With PBEsol, we obtain for MgY3O (Pm-3m) a volume of 22 Å³ per atom.

With rVV10, we obtain for CdI2-type HfSe2 (+1.6% uniaxial strain along [1-100], other dimensions held) an energy relative to the unstrained cell of 2.268 meV/atom and a uniaxial stress, positive in tension of 1.741 GPa.

Calculations on Cu2HgSe2Te2Zr (#42) (+2% biaxial strain in the (100) plane) with PBEsol (remark: without LO-TO splitting) yield a highest zone-center phonon of 247 cm⁻¹.

With rVV10, we obtain for Te2Zr3 (#139) a bulk modulus of 49 GPa.

Calculations on BSe (#166) (-1% biaxial strain in the (0001) plane) with rev-vdW-DF2 yield a calculated smallest direct gap of 3.067 eV.

Calculations on FH2Tl3 (#139) with HSE06 (remark: doubtful: it relaxed to a cell whose proportions differ from the given one's by over 8%) yield a calculated smallest direct gap of 1.390 eV and a hole mass (harmonic mean over directions) of 0.448 m_e.

With LAK, we obtain for NbPt2 (#71) a density of states within about 0.2 eV of the Fermi level of 0.517 states/eV per atom and a mean Fermi velocity of 6.497 10⁵ m/s.

Calculations on As2Ga3Hg3SbTe3 (#8) with MACE-MPA-0 (machine-learned potential) yield a formation energy of -0.2 eV per atom.

With PBEsol, we obtain for MgTe2Zn (#160) a formation energy of -0.6 eV per atom.

With PET-OMat-S (machine-learned potential), we obtain for Pb3SrTe4 (#65) a volume of 36 Å³ per atom.

With r2SCAN, we obtain for PtSbY (#216) (-2.25% uniaxial strain along [111]) a calculated smallest direct gap of 0.370 eV. Experimentally, unstrained PtSbY (F-43m) has a band gap of 0.16 eV (high-temperature resistivity).

With HISS, we obtain for Heusler Ru2SnZr a volume of 16 Å³ per atom.

With PET-OMat-S (machine-learned potential), we obtain for Ti2GaB6 (R-3m) a bulk modulus of 241 GPa.

With r2SCAN, we obtain for GaIn2N5Y2 (#166) (on the lattice of Sc2In2GaN5) (remark: without LO-TO splitting) a highest zone-center phonon of 686 cm⁻¹.

Calculations on AuGaTiZn (#47) with MS-B86bl yield a volume of 16 Å³ per atom.

Calculations on NaCl-type GaSb with WC (remark: doubtful: it includes the strain energy of another functional's geometry) yield an energy relative to the zinc blende structure of 150.6 meV/atom.

Calculations on NaH3N3C3O3Cl (R3m) (-1.5% biaxial strain in the (0001) plane) with PBEsol yield a static dielectric constant of 4.

Calculations on AgCuCdSnSeS3 (P1) (+3% biaxial strain in the (010) plane) with r2SCAN+D3(BJ)-ATM yield a volume of 24 Å³ per atom.

Calculations on Cd4S6SeZn3 (#160) (at 1 GPa) with MACE-MPA-0 (machine-learned potential) yield a volume of 24 Å³ per atom.

With PBEsol, we obtain for Rb2SCl6 (Fm-3m) (+1% uniaxial strain along [111]) a static dielectric constant of 8.

With PET-MAD-S 1.6 (machine-learned potential), we obtain for As3Ga5InSb3 (#156) (+0.8% biaxial strain in the (0001) plane) a volume of 27 Å³ per atom.

Calculations on Ga2Si2Sr (#164) with r2SCAN yield a density of 4.198 g/cm³, a mean distance to the nearest neighbour of 2.624 Å, a lattice constant a of 4.173 Å, a lattice constant c of 7.429 Å and a mean distance from the Sr site to its 12 nearest neighbours of 3.398 Å.

With LAK, we obtain for CaLaAsTe (R3m) (remark: doubtful: it includes the strain energy of another functional's geometry) a formation energy of -1.7 eV per atom.

Calculations on As3BGa2 (#119) (+3% biaxial strain in the (001) plane, other dimensions held) with PBEsol+D3(BJ) yield an energy relative to the unstrained cell of 20.16 meV/atom and a mean in-plane stress, positive in tension of 5.313 GPa.